Calculated properties

Compound & Space group & Case & Method & Remark & Result & measured \\
\hline
monoclinic Al3 Ga1 Mg2 O8 & Cm & - & PBE+D3(BJ) & - & hole effective mass m$_{h}$* harmonically averaged over directions 1.190 m_e & - \\
monoclinic Cr1 F5 Pb1 & P2$_{1}$/c & - & PBE+U & - & E$_{f}$ -2.90 eV atom⁻¹ & - \\
SnTi2O6 & C222 & - & rigid-ion Morse (force field) & - & lowest ω$_{opt}$(Γ) (< 0 if imaginary) 19.43 cm^-1 & - \\
trigonal Ag1 Co1 Cu1 & P3m1 & - & MACE-MPA-0 (machine-learned potential) & not the ground state & B$_{0}$ 123 GPa & - \\
tetragonal Co1 Ru1 Si4 & P4/mmm & - & MACE-MPA-0 (machine-learned potential) & - & G$_{Hill}$ 35.43 GPa; modulus of elasticity (Hill average) 99.21 GPa; stiffness matrix element C11 178.7 GPa; stiffness matrix element C12 151.7 GPa; stiffness matrix element C13 161.1 GPa; stiffness matrix element C33 195.3 GPa & - \\
tetragonal B1 Co6 N1 Zn2 & P4/mmm & - & MACE-MPA-0 (machine-learned potential) & - & lowest ω$_{opt}$(Γ) (< 0 if imaginary) 96.39 cm^-1 & - \\
monoclinic Ge1 Sb4 Se8 Sn1 & Cm & - & DFT-PBEsol & - & E$_{f}$ -0.21 eV atom⁻¹ & - \\
trigonal Cl1 Sb1 Sn1 & P3m1 & at 4 GPa & PBE+D3(BJ) & - & computed energy gap 0.00 eV & - \\
4H-Ge & P6$_{3}$/mmc & +2.4% biaxial strain in the (0001) plane, other dimensions held & RPBE & - & energy difference ΔE with respect to the unstrained lattice 11.14 meV atom⁻¹; average in-plane stress (tensile positive) 3.090 GPa & - \\
rhombohedral In1 P1 & R-3m & - & PET-MAD-S 1.6+D3(BJ) (machine-learned potential) & - & B$_{0}$ 63 GPa & In1 P1 (F-43m): bulk modulus 71 GPa (from measured elastic constants) \\
hexagonal Ga2 Th1 & P6/mmm & +1.5% biaxial strain in the (0001) plane & DFT-PBEsol & - & strain component in the direction normal to (0001) -1.521 % & - \\
TaReS2Se2 & P-6m2 & - & revTPSS & - & electronic density of states near the Fermi level (within about 0.2 eV) 0.721 states/eV per atom & - \\